BaSi₂(112̄0) surface (space group P6/mmm) (16.4 Å thin film) was studied in DFT (PBE), where its E_vac − EF equals 3.03 eV.
Within DFT (PBE), Hf₄CN₂(100) surface (space group I4̄m2) (11.3 Å thin film) is found to have an E_vac − EF of 3.04 eV.
PtZrGe₂(010) surface (space group Pmn2₁) (6.2 Å thin film) was studied in DFT (PBE), where its E_vac − EF equals 3.88 eV.
Within BLYP, WVTaSi₆(110) surface (space group I4mm) (9.0 Å thin film) is found to have an E_vac − EF of 3.62 eV.
Within DFT (PBE), NiCoFe₂(110) surface (space group P4/mmm) (6.2 Å thin film) is found to have an E_vac − EF of 4.79 eV.
The (110) surface of L10 MnGa (space group P4/mmm) (13.4 Å film) was studied in DFT (PBEsol), where its E_vac − EF equals 4.66 eV.
Within PW91+SOC, SnSi₂(110) surface (space group I4/mmm) (7.1 Å thin film) is found to have an E_vac − EF of 3.89 eV.
A (110) film of AlAs (about 12 Å thick, with N for the outermost As) was studied in DFT-LDA (remark: doubtful), where its E_vac − EF equals 4.91 eV.
The (001) surface of CuSe2 (space group Pa-3) (12.1 Å film) was studied in DFT (PBE), where its E_vac − EF equals 4.94 eV.
A bromine-on-tellurium substitution (Br_Te) (next to 6 Bi) in a sheet of GeBi₂Te₄ (biaxial strain ε∥ = +3%, Br doping level 6.25%) was studied in r2SCAN+rVV10 (remark: doubtful), where its E_vac − EF equals 4.32 eV.
Within r2SCAN+D3(BJ)-ATM, Bi₂Se(101̄0) surface (space group P3̄m1) (10.8 Å thin film) is found to have an E_vac − EF of 4.21 eV.
Within DFT (PBEsol), Si₃C(112̄0) surface (space group R3m) (6.6 Å thin film) is found to have an E_vac − EF of 4.81 eV.
In experiments on Mo2N (phase not stated), the work function is 5.33 eV. Within RPBE, Mo₂N(112̄0) surface (space group R3̄m) (4.3 Å thin film) is found to have an E_vac − EF of 3.51 eV.
B2 FeCo(110) surface (12.1 Å thin film) was studied in DFT (PBE), where its E_vac − EF equals 4.84 eV.
Within AM05, LaLi₄Rb(112̄0) surface (space group P6/mmm) (7.8 Å thin film) is found to have an E_vac − EF of 1.90 eV.
Within RPBE, a (001)-oriented slab of HfC (film thickness ~9 Å) is found to have an E_vac − EF of 3.54 eV.
Within r2SCAN meta-GGA, MoVN₂(101̄0) surface (space group P6₃/mmc) (4.8 Å thin film) is found to have an E_vac − EF of 4.54 eV.
ordered W₀.₅Mo₀.₅Si₂(110) surface (space group Cmme) (5.9 Å thin film) was studied in DFT (PBEsol), where its E_vac − EF equals 4.92 eV.
A (001)-oriented slab of TiSe (~9 Å thick, outermost Se replaced by B) was studied in r2SCAN meta-GGA (remark: doubtful), where its E_vac − EF equals 4.29 eV.
A sheet of ZrSnS2Se2 (space group Pm) (2 layers) was studied in PBE+D3(BJ) (remark: doubtful), where its E_vac − EF equals 5.98 eV.
ordered AlAs₀.₅Sb₀.₅(112̄0) surface (space group R3m) (6.3 Å thin film) was studied in DFT (PBEsol), where its E_vac − EF equals 5.11 eV.
Within DFT (PBEsol), the (100) surface of ZrPtSi2 (space group Pmn21) (4.1 Å film) is found to have an E_vac − EF of 4.50 eV.
Within DFT (PBEsol), Co₂MoTa₃(110) surface (space group Fmm2) (4.2 Å thin film) is found to have an E_vac − EF of 4.22 eV.
ThCr2Si2-type Co₂SrP₂(101) surface (7.1 Å thin film) was studied in DFT (PBEsol), where its E_vac − EF equals 4.22 eV.
A (101)-oriented slab of Hf₂Si (~10 Å thick, outermost Si replaced by Al) was studied in DFT (PBE), where its E_vac − EF equals 3.35 eV.
PdTiSi₂(010) surface (space group P2₁/m) (3.5 Å thin film) was studied in r2SCAN meta-GGA, where its E_vac − EF equals 4.69 eV.
Within TPSS, the (100) surface of Mg3Zn2O5 (space group C2/m) (8.6 Å film) is found to have an E_vac − EF of 4.95 eV.
Experimentally, NbSe2 (P63/mmc) has a work function of 5.9 eV. A sheet of 3R-NbSe2 (space group R3m) (1 layer) was studied in r2SCAN meta-GGA, where its E_vac − EF equals 5.65 eV.
Ni₂YB₂C(100) surface (space group I4/mmm) (3.5 Å thin film) was studied in r2SCAN meta-GGA, where its E_vac − EF equals 4.35 eV.
CuAl(112̄0) surface (space group P6̄m2) (9.8 Å thin film) was studied in rSCAN, where its E_vac − EF equals 4.14 eV.
Within r2SCAN+D3(BJ)-ATM, ordered Ta₀.₅Nb₀.₅Se₄(110) surface (space group P422) (12.5 Å thin film) is found to have an E_vac − EF of 4.08 eV.
Within DFT (PBE), the (10-11) surface of R8 Si (space group R-3) (19.6 Å film, hydrogen-capped) is found to have an E_vac − EF of 4.08 eV.